Simulation summary

GGA-PBEsol predicts that PdAu2Zn2 (R-3m) ((0001) in-plane biaxial strain of -1%) has a mean atomic volume of 15.0 Å³ per atom.
GGA-PBEsol gives SrTeF6 (C2/m) a mean atomic volume of 22.4 Å³ per atom.
r²SCAN predicts that Mg2HgZnTeSe3 (Pmm2) has a mean atomic volume of 27.8 Å³ per atom.
HSE06 gives LaSbO4 (I41/a) a mean atomic volume of 14.3 Å³ per atom.
PET-OMat-S (machine-learned potential) predicts that Mg2Rh3In (Cmmm) (under uniaxial strain of -0.75% in the [100] direction) has a mean atomic volume of 15.8 Å³ per atom.
GGA-PBEsol predicts that BaAl2AgGe (I4mm) has a mean atomic volume of 22.0 Å³ per atom.
GGA-PBEsol predicts that Ba3MoO6 (C2/m) has a mean atomic volume of 16.5 Å³ per atom.
r²SCAN predicts that Sr2AgO2I (R-3m) has a mean atomic volume of 25.0 Å³ per atom.
GGA-PBEsol predicts that GaInS2 (R-3m) has a mean atomic volume of 20.2 Å³ per atom.
GGA-PBEsol gives Ti2Pt2S7Te (Cm) a mean atomic volume of 19.3 Å³ per atom.
MACE-MPA-0 (machine-learned potential) gives GaScIn2N4 (Cm) a mean atomic volume of 11.8 Å³ per atom.
PET-OMat-S (machine-learned potential) gives MnIrCoGe (F-43m) (pressurized to 12 GPa) a mean atomic volume of 12.6 Å³ per atom.
GGA-PBEsol gives MgTiCuZn (F-43m) a mean atomic volume of 14.8 Å³ per atom.
PBEsol+D3(BJ) predicts that Mg5ZnO6 (P-4m2) (pressurized to 3 GPa) has a mean atomic volume of 14.1 Å³ per atom.
HSE12s gives hexagonal Fe3Sn (remark: doubtful: the cells may be in different spin or electronic states, so their differences needn't come from the stated change) a mean atomic volume of 15.6 Å³ per atom. Measurements on it find a volume of 13.98 Å³/atom (diffraction).
r2SCAN+rVV10 predicts that rhombohedral BS has a mean atomic volume of 13.6 Å³ per atom.